Simulation summary

DD-PBE0 gives SrMg₂S₃ in P-3m1, No. 164 a calculated smallest valence-to-conduction band gap at the same k-point of 4.173 eV.
DFT-HSE06 gives Ca₂RhGaN in P4/mmm, No. 123 a V/N of 19 Å³/atom.
B1WC gives AgAuI₂ in C2/m, No. 12 a calculated smallest valence-to-conduction band gap at the same k-point of 3.506 eV.
r²SCAN+SOC gives KRh₂P₂ in I4/mmm, No. 139 a V/N of 20 Å³/atom. Experimentally, it has a volume of 19.59 Å³/atom (diffraction).
rVV10 predicts that CB₄Cl₆O in R3m, No. 160 (P = 3 GPa) has a calculated E_gap of 3.8 eV.
DFT-HSE06 predicts that Au2TiF6 in P-31m (on the lattice of Ag2TiF6) (remark: without LO-TO splitting) has a maximum zone-center phonon frequency (no LO-TO splitting) of 620 1/cm.
DFT-HSE06 predicts that CsKSe in P4₂/mmc, No. 131 (lattice parameters set to CsRbSe values) has a calculated smallest valence-to-conduction band gap at the same k-point of 2.520 eV.
evGW@r²SCAN predicts that BiAuTe2 in R-3m has a calculated E_gap of 1.1 eV.
DFT-HSE06 predicts that Ga₃AlSb₄ in Amm2, No. 38 (uniaxial strain ε = -1.2% along [001]) has a calculated smallest valence-to-conduction band gap at the same k-point of 0.848 eV, a ΔE vs. the undeformed cell of 0.831 meV atom⁻¹ and an applied uniaxial stress (σ > 0 for tension) of -0.757 GPa.
SOGGA predicts that YZrInGa in F-43m, No. 216 has a calculated E_gap of 0.0 eV.
rVV10 predicts that alpha-tin(II) oxide (uniaxial strain ε = -2% along [110]) has a lowest zone-center optical phonon frequency (negative if imaginary) of 107.5 1/cm.
PET-MAD-S 1.6 (machine-learned potential) predicts that CsKZrF₆ in P312, No. 149 ((10-10)-plane biaxial strain: -4.5%, cell clamped out of plane) has a ΔE vs. the undeformed cell of 11.64 meV atom⁻¹ and a mean in-plane stress σ_∥ (positive = tensile) of -1.905 GPa.
PET-MAD-S 1.6 (machine-learned potential) predicts that ilmenite zinc tin trioxide (uniaxial strain ε = +3.6% along [0001]) has a V/N of 12 Å³/atom.
DFT-r2SCAN gives Mn₄Rh₄Bi₃Sb in P-43m, No. 215 an enthalpy of formation of -0.3 eV per atom.
PET-MAD-S 1.6 (machine-learned potential) predicts that Zn₄SSe₃ in Pmmm, No. 47 has a V/N of 18 Å³/atom.
DFT-r2SCAN predicts that Co₂NiCdN in P4/mmm, No. 123 has a density of 8.949 g/cm^3, a mean NN distance of 2.070 Å, a unit-cell parameter a of 3.815 Å, a c-axis lattice parameter of 3.862 Å and a mean bond length between the Cd site and its 12 nearest neighbours of 2.709 Å.